Calculated properties

| crystal | space group | theory | remark | result | experimental value |
|---|---|---|---|---|---|
| SrPbS₂ | No. 166 | a search for surface states (r2SCAN+rVV10) | may differ on a face or cut of like energy | computed extent of unoccupied surface states into the band gap 0.00 eV; computed extension of filled surface states into the gap from the valence band edge 0.00 eV; computed portion of the bandgap spanned by surface states 0.00 eV | - |
| ErAu₃ | No. 59 | r2SCAN meta-GGA | - | volume 19.3 Å³ per atom | - |
| BiSe | No. 160 | DFT-LDA | - | volume 27.7 Å³ per atom | BiSe (Fm-3m): volume 26.87 Å³/atom (diffraction) |
| Sc2GeN | P63/mmc | r2SCAN meta-GGA | - | theoretical density 4.78 g/cc; energy relative to competing phases 100 meV/atom; E_coh 5.62 eV per atom; electronic density of states at the Fermi level N(EF) 0.27 per eV per atom | - |